Computed values

Th4SbTe3 (space group #221) by DFT (PBEsol) -> net spin moment 0.0 μB per atom
B2 AuLu (space group #221), compare: structure by PBE against the same structure -> E_PBE − E_PBE(lower structure in the trial's report) 4 meV atom⁻¹
RbAgClF2 (space group I4/mcm) by r2SCAN+rVV10 -> E_form -1.8 eV per atom
AlGaRu (space group #123) by r2SCAN+rVV10 -> net spin moment 0.0 μB per atom
AlAgS2 (space group #156) by DFT (r2SCAN) -> V/N 18 A^3/atom [lab value: volume = 18.14 Å³/atom (diffraction)]
SrBr2 (space group Pca21) by DFT (r2SCAN) (remark: without LO-TO splitting) -> top zone-centre optical mode 149 cm^-1
Cs2SiF6 (space group #225) by DFT (r2SCAN) -> net spin moment 0.0 μB per atom
PdRb2Se2 (space group #71) by hybrid DFT (HSE06) -> computed bandgap energy 1.8 eV
BiOF (space group #57) by DFT (r2SCAN) -> net spin moment 0.0 μB per atom
BaS2C2N2 (space group #12) by DFT (r2SCAN) -> D_calc 2.66 g/cc, cohesive energy 5.24 eV per atom
LaOBr2 (space group #12) by r2SCAN+rVV10 -> net spin moment 0.0 μB per atom
Sn4Ni8ScTm3 (space group #221) by DFT (r2SCAN) -> E_form -0.5 eV per atom
TaNb2MoCo2 (space group Fmm2) by linear response in PBEsol -> electron-phonon interaction constant λ 0.51
CdBaSbH (space group #129) by r2SCAN+rVV10, harmonic -> highest lattice vibrational frequency from the r2SCAN meta-GGA 878 cm^-1, largest imaginary phonon frequency (r2SCAN, given as negative, 0 if none) 0 cm^-1, frequency of the lowest-lying optic mode at the Brillouin-zone centre (r²SCAN, imaginary taken as negative) 49 cm^-1, average vibrational frequency of Ba (r2SCAN) 84 cm^-1, 1D u_rms(Ba) at 0 K (r2SCAN) 0.0414 Å, Ba-sublattice mean force constant at the r2SCAN level 69 N/m
Rb2H2O (space group #8) by hybrid DFT (HSE06) -> computed minimum direct band gap 4.80 eV
CrO3 (space group #40) by DFT (r2SCAN) -> V/N 15 A^3/atom [lab value: volume = 14.71 Å³/atom (diffraction)]